## silver indium telluride (I-42d)
DFT (PBEsol) results
bulk modulus K: 45 GPa
expt.: bulk modulus = 34.01 GPa (powder)

## ordered MgSe$_{0.5}$S$_{0.5}$ (P4/mmm)
DFT (PBEsol) results
bulk modulus K: 71 GPa

## AlB2-type tantalum diboride (P6/mmm)
DFT (PBEsol) results
bulk modulus K: 320 GPa
expt.: bulk modulus = 336.3 GPa (AlB2-type hexagonal, powder, equation of state from high-pressure X-ray diffraction)

## SrCd$_2$Ge$_2$ (I4/mmm)
PET-OMAD-S (machine-learned potential) results
bulk modulus K: 50 GPa

## hcp magnesium
DFT (PBEsol) results
bulk modulus K: 38 GPa
expt.: bulk modulus = 35.4 GPa (hcp, polycrystal)

## rock-salt scandium monosulfide
DFT-LDA results
bulk modulus K: 119 GPa

## ordered Sn$_{0.375}$Si$_{0.625}$ (P-43m)
DFT (PBE) results
bulk modulus K: 63 GPa

## lithium (Im-3m), under 2 GPa pressure
DFT (PBEsol) results
bulk modulus K: 20 GPa
expt.: Li (Im-3m) at ambient pressure: bulk modulus = 11.43 GPa (295 K, average of several measurements)